fergusonite lanthanum niobate in C2/c; HSE06@PBE; computed min. direct gap: 5.785 eV [expt.: optical gap 4.35 eV (from a fit that allows for excitons, at an unstated temperature, by diffuse reflectance, on a powder)]
zinc-blende cadmium sulfide in F-43m, under biaxial strain of -3.6% in the (001) plane; DFT (PBE); computed min. direct gap: 0.978 eV [expt.: unstrained CdS (cubic, F-43m): band gap 2.48 eV]
fluorite calcium fluoride, +4.5% equibiaxial strain in (001), other strain components zero; DFT (PBEsol); computed min. direct gap: 6.735 eV [expt.: unstrained CaF2 (Fm-3m): smallest direct gap 12.1 eV (far-UV reflectance)]
rock-salt NaCl in Fm-3m; HSE06@PBE; computed min. direct gap: 6.498 eV [expt.: band gap 8.5 eV (NaCl structure, approximate value)]
zinc-blende cadmium telluride in F-43m, +2.4% [110] uniaxial strain, lateral dimensions fixed; PBE+D4; computed min. direct gap: 0.600 eV [expt.: unstrained CdTe (β, F-43m): band gap 1.44 eV (300 K)]
rock-salt sodium bromide; DFT-LDA; computed min. direct gap: 3.846 eV [expt.: band gap 7.5 eV (rock-salt, approximate)]
ordered Ge<sub>0.25</sub>Si<sub>0.75</sub> in P-4m2, [110], [001] shear strain component = +4.5%; LAK; computed min. direct gap: 1.101 eV
barium carbonate in R3m, +4.5% axial strain in the [0001] direction; r2SCAN meta-GGA; computed min. direct gap: 5.171 eV